First-principles data

| crystal | symmetry | case | method | result | measured |
|---|---|---|---|---|---|
| Ca5CrN5 | C2/m | temperature: 300, mass of: Ca, mass: 87.6 | Boltzmann equation in r2SCAN+rVV10, with Ca's mass set to 87.6 | coherence fraction κ$_C$/(κ$_P$ + κ$_C$) at 300 K from r2SCAN BTE calculations with one element's mass modified 7.01 %; relative weight of four-phonon processes in the scattering of heat-conducting phonons at 300 K after changing the mass of one atomic species (r2SCAN Boltzmann transport) 5.5 %; κ-weighted median phonon MFP at 300 K with mass substitution on one element (Boltzmann transport, r2SCAN meta-GGA) 52.4 nm; a-axis lattice thermal conductivity κ$_{lat}$ at 300 K with mass substitution on one element (r2SCAN, phonon BTE) 3.77 W/(m K); b-axis lattice thermal conductivity at 300 K (BTE, r2SCAN) with the atomic mass of one element changed 4.13 W/(m K); c-axis lattice thermal conductivity at 300 K from the Boltzmann transport equation in r2SCAN with the atomic mass of one element altered 2.41 W/(m K) | - |
| Bi$_2$ClS$_4$Sc | C2/m | - | derived from AMSET without the carriers' screening of phonons (r2SCAN's bands fitted to HSE06's, with spin-orbit coupling), and from the phonons' Boltzmann equation (r2SCAN+rVV10) | maximum n-type thermoelectric figure of merit at 300 K using the computed κ$_L$ 0.0309 | - |
| BeO$_2$Zn | I$\bar{4}$2d | (110) facet | r2SCAN meta-GGA | surface formation energy 1.32 J m-2 | - |
| sodium hydrosulfide (NaSH) | P2$_1$/m | - | r2SCAN meta-GGA | rigidity modulus 11 GPa; E 29 GPa | - |
| Al$_2$BeN$_4$Si | Pmn2$_1$ | (110) facet | r2SCAN meta-GGA | surface formation energy 2.15 J m-2 | - |
| Lu3Se2S2 | C2/m | - | r2SCAN+rVV10 | crystal density 7.50 g/cc; decomposition energy ΔE$_d$ (compound minus competing phases) 18 meV atom⁻¹; cohesive energy per atom 5.79 eV atom⁻¹; total density of states (TDOS) at E$_F$ 0.26 per eV per atom | - |
| beta-MgMoO4 | C2/m | gap: G0W0, wavelength: 589, thickness: 500 | an independent-particle absorption spectrum (r2SCAN, shifted to G0W0's gap) | calculated offset of the absorption edge above E$_g$ 0.12 eV; refractive index n (λ = 589 nm) 1.85; birefringence value (Δn) at λ = 589 nm 0.028 | refractive index = 1.83 (powder, at 589 nm, middle principal value, grain immersion in white light) |
| chalcostibite-type copper antimony diselenide | - | (015) facet | r2SCAN+rVV10 | surface formation energy 0.40 J m-2 | - |
| Y2ReC2 | Pnma | - | r2SCAN meta-GGA | percentage of the positive CTE contribution offset by negative-Grüneisen modes at 300 K (r2SCAN) 0.00 %; mean linear thermal expansion coefficient at 300 K within the full quasi-harmonic approximation (r2SCAN) 6.7 ppm/K | - |
| beta-Al2TiO5 | Cmcm | temperature: 300 | HSE06 hybrid DFT | four-phonon scattering fraction for heat-carrying phonons at 300 K (BTE, HSE06) 9.8 %; phonon mean free path at 50% cumulative lattice thermal conductivity at 300 K (BTE, HSE06) 103.7 nm | - |
| BSc$_3$Sn | Pm$\bar{3}$m | - | r2SCAN meta-GGA | volume 20.1 Å³ per atom | volume = 19.10 Å³/atom (diffraction) |
| zinc selenide (ZnSe) | - | - | PBEsol, with the gap widened to HSE06's | electronic part of the relative permittivity after widening the bandgap to that of HSE06 6.2; ε$_{static}$ (E$_g$ widened to the HSE06 value) 9.3 | - |
| Ag$_4$Mo$_5$O$_{17}$ | P$\bar{1}$ | - | HSE06 hybrid DFT | calculated VBM–CBM gap 3.30 eV | - |
| Cu$_3$InTe$_4$ | P$\bar{4}$m2 | - | Boltzmann equation in r2SCAN+rVV10 | wave-like tunneling fraction of the lattice thermal conductivity at 300 K from the Boltzmann transport equation with r2SCAN 1.08 %; mean ratio of phonon line width to phonon frequency at 300 K (DFT-BTE, r2SCAN) 1.41 % | - |
| HgTe$_3$Zn$_2$ | Cc | - | HSE06 hybrid DFT | calculated VBM–CBM gap 1.33 eV | - |
| SSe$_2$Zr | P2$_1$/m | (001) facet | r2SCAN+rVV10 | surface formation energy 0.18 J m-2 | - |
| CaZn$_2$ | Imma | - | phonons alone in r2SCAN, at 300 K | electron mean free path λ at 300 K (r2SCAN, with any SOC correction) 7.8 nm; ρ$_{ph}$(300 K) from r2SCAN with any SOC correction 21.22 micro-ohm cm | - |
| CoPV | Pnma | (112) facet | r2SCAN meta-GGA | work function φ 4.49 eV | - |
| kesterite BeCu$_2$Se$_4$Sn | - | - | DD-RSH-CAM with spin-orbit coupling | calculated VBM–CBM gap 1.43 eV | - |
| Ca$_2$Zn | I4/mmm | - | anisotropic Eliashberg theory in r2SCAN | r2SCAN superconducting critical temperature from the anisotropic Eliashberg equations with any spin–orbit coupling (SOC) correction applied 0.0 K | - |
| Sc3PtCu2 | P-3m1 | (10-11) surface | r2SCAN meta-GGA | surface formation energy 1.47 J m-2 | - |
| MgGa2SiN4 | I-42m | - | r2SCAN meta-GGA | r2SCAN Boltzmann-transport lattice thermal conductivity κ$_l$ along the best-conducting direction at 300 K 88.99 W/(m K) | - |
| B$_7$Ho$_3$W | Cmcm | - | r2SCAN meta-GGA | E$_f$ -0.68 eV atom⁻¹ | - |
| CaCu$_6$Ge$_2$ | R$\bar{3}$m | - | r2SCAN meta-GGA | E$_f$ -0.10 eV atom⁻¹ | - |